Co4NiCu5 (space group P3m1) by HISS -> computed band gap 0.00 eV
tetragonal Na2LiSbS4 (space group I-4), constrained to the Na2LiSbSe4 lattice by DFT-HSE06 -> computed band gap 3.16 eV
PbTi2SnO6 (space group Fm-3m), at 2 GPa by TASK -> computed band gap 1.82 eV
InAlP2 (space group P-4m2), +3% uniaxial strain along [001] by DFT-r2SCAN -> computed band gap 1.80 eV; vs experimental value: Al0.5In0.5P (alloy, F-43m): smallest direct gap = 2.61 eV (film, 6e+17 carriers per cm³, p-type cladding layer in laser structure, photoreflectance)
F (space group Fmmm), at 2 GPa by HSE06+D3 -> computed band gap 5.63 eV
orthorhombic LiTaO3 (space group Cmmm) by DFT-HSE06 -> computed band gap 3.84 eV; vs experimental value: LiTaO3 (R3c): band gap = 4.8 eV (powder, UV-vis diffuse reflectance)
triclinic C14H16N2Te6 (space group P-1), at 4 GPa by HSE06+D3(BJ) -> computed band gap 0.64 eV
triclinic Nb3VO10 (space group P1), under biaxial strain of +1.6% in the (001) plane, other dimensions fixed by DFT-r2SCAN -> computed band gap 2.33 eV